When GaAgBa2 (space group R3m, rhombohedral) is calculated with GGA-PBEsol, the volume is 39.0 Å³ per atom.
We ran r2SCAN+D3(BJ)-ATM on ScRhIn5 (space group P4/mmm) and found that its volume is 21.5 Å³ per atom.
When Al2CaC2 (space group P-3m1, trigonal) is calculated with GGA-PBEsol, the volume is 12.9 Å³ per atom.
We ran GGA-PBEsol on MgSnO3 (space group Pnma) and found that its volume is 11.0 Å³ per atom.
When Hg3Te2Cl2 (space group I213, cubic) is calculated with HSE, the volume is 31.4 Å³ per atom. When Hg3Te2Cl2 (I213) is measured, the volume is 29.01 Å³/atom (diffraction).
We ran rVV10 on Sc2SeTe2 (space group R-3m, rhombohedral) and found that its volume is 28.0 Å³ per atom.
We ran PET-MAD-S 1.6 (machine-learned potential) on CdMgSSe (space group R3m, rhombohedral) and found that its volume is 25.7 Å³ per atom.
We ran PET-OMat-S (machine-learned potential) on Mg3Zn2O5 (space group I4/mmm) and found that its volume is 9.9 Å³ per atom.
We ran r²SCAN on ZnInGaGeN4 (space group Pm) and found that its volume is 12.4 Å³ per atom.
We ran r²SCAN on HfZr2Ti3Al6 (space group C2/m) and found that its volume is 17.6 Å³ per atom.
We ran PBEsol+D3(BJ) on NOClF4 (space group I4cm, tetragonal) (at 4.5 GPa) and found that its volume is 11.6 Å³ per atom.
We ran GGA-PBEsol on Cu2IrTi (space group P4/nmm, tetragonal) and found that its volume is 13.2 Å³ per atom.